Calculated properties

(103) Co2OsSi4 surface in I4_1/a, spin-paired calculation / r²SCAN / surface energy: 1.92 J m-2
(310) Ca2C3 surface in I-43d / r²SCAN / surface energy: 0.78 J m-2
LaRu2Al2B in P4/mmm / r²SCAN / volume: 16.8 Å^3/atom [experimental value: volume 16.73 Å³/atom (295 K, diffraction)]
CaB2C14 in Pm / r²SCAN / computed smallest valence-to-conduction band separation at the same k-point: 0.34 eV
(111) Ta3MnFe8Al4 surface in Pm-3m / r²SCAN (remark: may be polar) / surface energy: 2.80 J m-2
In3O3N in R3m, temperature: 300 / Boltzmann equation in r2SCAN / κ_l,avg at T = 300 K (r²SCAN): 4.5 W/m·K / κ_lat along the lowest-conductivity axis (T = 300 K, BTE, r²SCAN): 4.06 W/m·K / κ_L anisotropy (max/min) at 300 K from the r²SCAN phonon BTE: 1.16 / r2SCAN Boltzmann-equation mean phonon linewidth relative to frequency at 300 K: 6.12 % / r2SCAN BTE coherent share of κ_lat at 300 K: 8.17 %
Cu6Sn5 in C2/c / r²SCAN / magnetization M: 0.00 μ_B/atom
Zn3Ge2Te5 in R3m / r2SCAN with independent particles and HSE06's gap, where absorption reaches 1 per μm (remark: by direct transitions alone, 0.06 eV above the indirect gap) / photon energy at which the absorption coefficient reaches 1 μm⁻¹: 1.28 eV
CsK4Ba in P-3m1 / r²SCAN / r.m.s. velocity on the Fermi surface: 5.26 10⁵ m/s / a-axis plasma frequency: 3.17 eV / plasma frequency for light polarized along b: 3.17 eV / plasma energy along the c direction: 2.74 eV
Mo8O15N in P1 / r²SCAN / E_f: -1.99 eV per atom
(012) KNaLi2Mg2Si2S8 surface in Pca2_1 / r2SCAN+rVV10 (remark: perhaps lowered by a distortion) / surface energy: 0.51 J m-2
Cu3AlS4 in I-42m / r²SCAN / reflectance contrast between polarisations at 633 nm: 9 points / mean imaginary relative permittivity ε″ due to interband transitions in the 800–2500 nm range: 9.6 / volume-normalized absorption cross-section of a small spherical particle in water, averaged over λ = 700–1350 nm: 37.6 μm² per μm³ / volume-normalized absorption cross-section of a small spherical particle in water, averaged over λ = 400–700 nm: 8.5 μm² per μm³